compound  space group  functional  volume [Å³ per atom]  experiment
Nd2PdO4  Cmce  r²SCAN  14  -
KTi2W2N5  R-3m  r²SCAN  11  -
Ti3Pt2C2  P63mc  r²SCAN  13  -
germanium arsenide  C2/m  r²SCAN  26  -
Mn4Ni7Si6  Im-3m  r²SCAN  12  -
Cd3ZnO4  Pmn21  HSE06  15  -
Zr5Ge4  P63/mcm  LDA  18  -
Ag12Mo4O17  P-4  r²SCAN+U  15  -
silver metasilicate  Cmc21  HSE06+D3  13  Ag2SiO3 (P212121): volume 13.35 Å³/atom (diffraction)
Ta2MnAl3  R-3m  r²SCAN  15  -
ThNi2Si2  I4/mmm  r²SCAN  16  volume 15.87 Å³/atom (diffraction)
LiGeO2F  Pnma  r²SCAN+rVV10  9  -